Task: estimate the MACE-MPA-0 (machine-learned potential) result for a neutral Ni vacancy (9-fold site) in ScNiAl [P31m] (27-atom cell, from the pure elements).
Answer: E_f 1.51 eV

Q: What does r2SCAN+D4 give for the (110) surface of NaBi3O4Br2 [Amm2] (5.9 Å film)?
A: The valence band maximum below the vacuum level is 5.14 eV.

Task: estimate the DFT-HSE06 result for a neutral lanthanum vacancy in Ge₃La₂MgNi₄ [P-4m2] (30-atom cell, from the pure elements) (remark: doubtful: it includes the strain energy of another functional's geometry).
Answer: E_f 4.46 eV

Q: What does HSE12 give for ordered Mg₀.₄Zn₀.₆S₀.₈Se₀.₂ [I-4m2]?
A: The calculated band gap Eg is 3.84 eV.

Q: What does DFT-r2SCAN give for a neutral titanium vacancy in Al₉TaTi₂ [Fmmm] (36-atom cell, from the pure elements)?
A: The E_f is 2.53 eV.

Q: What does DFT-r2SCAN give for InRh₂Y₃(110) [P4/mmm] (9.5 Å film) (remark: doubtful)?
A: The electronic DOS in a window of about ±0.2 eV centered on the Fermi energy is 0.705 states/eV per atom.

In the lab, undoped Si (Cmcm) shows a band gap of 1.29 eV (powder, optical absorption edge).
Q: What does DFT-HSE06 give for substitutional lithium (site 2 of 3) in open-framework Si (Si24) [Cmcm] (1 in 36)?
A: The calculated largest energy gap near the Fermi level is 0.209 eV and the calculated energy gap between occupied and unoccupied states is 0.000 eV.

Task: estimate the DFT-HSE06 result for Al₆Au₃Co [P3m1] (remark: doubtful: it includes the strain energy of another functional's geometry).
Answer: ΔEf -0.38 eV/atom